DFT results

1. MgHfN2 [I4_1/amd]: r2SCAN+rVV10 calculated VBM–CBM gap 1.2 eV
2. YHfPdCu [F-43m]: HSE calculated VBM–CBM gap 0.0 eV
3. Cd4Zn2S3Se3 [P3m1]: GGA-PBEsol θD from the mean sound velocity 220.3 K
4. TiMoGe [Pmmn]: BEEF-vdW calculated VBM–CBM gap 0.0 eV
5. Li7TaO6 [R3], -1.5% biaxial strain in the (11-20) plane: r²SCAN wavenumber of the lowest-lying optical phonon at the Brillouin zone centre (negative if imaginary) 183.6 cm⁻¹, mean clamped-ion dielectric constant 3.242, static refractive index n(0) averaged over directions 1.800
6. Y3GaInN5 [Imm2]: r²SCAN wavenumber of the lowest-lying optical phonon at the Brillouin zone centre (negative if imaginary) -225.6 cm⁻¹
7. Al3As2Sb [Cmc2_1]: r²SCAN wavenumber of the lowest-lying optical phonon at the Brillouin zone centre (negative if imaginary) 52.58 cm⁻¹, Tr(κL)/3 at 300 K 36.35 W/(m K), directionally averaged lattice thermal conductivity at 300 K without isotope scattering 36.95 W/(m K)
8. BaSrPt2Ge6 [Amm2], -1.5% uniaxial strain along [001], other dimensions held: r²SCAN average distance from each atom to its closest neighbor 2.671 angstrom, shortest Ge nearest-neighbour distance 2.486 angstrom, distance from Ge to its farthest first-shell neighbor 2.720 angstrom
9. Nb3Ge2Sn [P3m1]: r²SCAN (remark: without LO-TO splitting) ω_max(Γ) 256 cm⁻¹
10. Hg3PbSe4 [P-43m]: r2SCAN+rVV10+SOC harmonic average of the effective mass of holes over crystal directions 1.195 mₑ, energy relative to the composition-weighted average of HgSe and PbSe in their F-43m forms 32.47 meV atom⁻¹
11. NiAs-type niobium(II) sulfide, -1% [1-100] uniaxial strain: HISS mean atomic volume 15 Å^3/atom [expt.: unstrained NbS (P63/mmc): volume 15.42 Å³/atom (diffraction)]
12. Hf2ZnN [Cmcm]: GGA-PBEsol calculated VBM–CBM gap 0.0 eV
13. selenious anhydride [Pmc2_1], +1% [010] uniaxial strain: HSE06+BSE EB of the lowest-lying direct exciton 1.268 eV, first bright exciton energy EX 4.246 eV, refractive index at 589 nm including excitonic effects 2.117 [expt.: unstrained SeO2 (P42/mbc): refractive index 1.76 (at 589 nm)]
14. CdSbI [P2_1/m]: r2SCAN+D3(BJ) (remark: without LO-TO splitting) ω_max(Γ) 194 cm⁻¹
15. NaK3S2 [P-4m2]: GGA-PBEsol mean atomic volume 30 Å^3/atom
16. PbCrF6 [R-3]: PBEsol+DMFT calculated VBM–CBM gap 0.6 eV